SCAN predicts that orthorhombic PtNiSi2 in Pmc2_1, orthorhombic (+2.4% uniaxial strain along [010]) has a theoretical bandgap of 0.00 eV.

r2SCAN meta-GGA predicts that ScNb3Al12 in P4mm (on the lattice of ScHf3Al12) has a theoretical bandgap of 0.00 eV.

PBEsol0 gives orthorhombic KCu2NbSe4 in Ama2, orthorhombic a theoretical bandgap of 3.00 eV.

optB88-vdW predicts that hexagonal ordered WSe0.5Te1.5 in P-6m2, hexagonal (P3m1 order with 15% unlike pairs) has a theoretical bandgap of 0.40 eV.

DFT (PBE) gives monoclinic ScBAs2 in Cm, monoclinic (-3% biaxial strain in the (001) plane) a theoretical bandgap of 0.00 eV.

DFT (PBE) gives vacancy-ordered double perovskite potassium hexabromostannate in Fm-3m, cubic (on the lattice of K2SeBr6) a theoretical bandgap of 0.88 eV.

DFT (PBEsol) gives CaHfNi4Si4 in C2/m (-2% uniaxial strain along [100]) a theoretical bandgap of 0.00 eV.

GW (G0W0 from PBEsol) gives monoclinic Cs2Ge2Br3I3 in Cm, monoclinic a theoretical bandgap of 0.93 eV.

HSEsol predicts that tetragonal ordered In0.75Ga0.25Te in I422, tetragonal (+1.5% biaxial strain in the (110) plane) has a theoretical bandgap of 0.48 eV.

HSE06@PBE gives an atomically thin sheet of BiSbS3 (+0.8% biaxial strain in its plane) a theoretical bandgap of 1.32 eV.

HSE03 gives orthorhombic NaLiTa2O6 in Cmmm, orthorhombic a theoretical bandgap of 3.46 eV.

rSCAN predicts that hexagonal NiAgCu2In2 in P-6m2, hexagonal (at 4.5 GPa) has a theoretical bandgap of 0.00 eV.

DFT (PBEsol) gives tetragonal AuInSe2 in I4/mcm, tetragonal (on the lattice of TlInSe2) a theoretical bandgap of 0.00 eV.

DFT-LDA gives hexagonal tungsten disulfide in P6_3/mmc, hexagonal (+3% biaxial strain in the (0001) plane, other dimensions held) a theoretical bandgap of 0.64 eV. Experiment gives unstrained WS2 (layer-type, P63/mmc) a band gap of 1.35 eV.

r2SCAN meta-GGA predicts that rhombohedral ordered CdSe0.5Te0.5 in R3m, rhombohedral (-3% biaxial strain in the (0001) plane) has a theoretical bandgap of 0.42 eV.

DFT (PBE) gives YTaO4 in P-4m2 a theoretical bandgap of 2.30 eV. As measured, YTaO4 (phase not stated) has an optical gap of 5.0 eV (luminescence excitation spectrum).

r2SCAN meta-GGA predicts that CrB-type vanadium monoboride in Cmcm, orthorhombic has a theoretical bandgap of 0.00 eV. In the lab, VB (Cmcm) shows a band gap of 0 eV (metallic, no gap).

HSE06@PBE gives 2H-WSSe a theoretical bandgap of 1.23 eV. Measurements on WSSe (P3m1) find an optical gap of 1.89 eV (film, 1 layer, 4 K, reflectance contrast and photoluminescence).

r2SCAN meta-GGA predicts that hexagonal gallium nitride has a theoretical bandgap of 2.52 eV. Experiment gives it a band gap of 3.39 eV (2H, direct).

GW (G0W0 from PBE) gives SrTiO3 in P4mm a theoretical bandgap of 3.37 eV. Experimentally, SrTiO3 (perovskite, Pm-3m) has a band gap of 3.25 eV (ellipsometry).

DFT-LDA gives ZrHfSiO6 in P2 a theoretical bandgap of 4.49 eV.

r2SCAN meta-GGA predicts that monoclinic SiGeP2O in P2_1, monoclinic (+1.5% biaxial strain in the (010) plane) has a theoretical bandgap of 1.62 eV.

PBE+D3(BJ) gives As2YB3N6 in P3m1 (at 8 GPa) a theoretical bandgap of 0.00 eV.

HSEsol gives trigonal La2Y2Sc2O9 in P3m1, trigonal (on the lattice of La2Y2Lu2O9) a theoretical bandgap of 4.30 eV.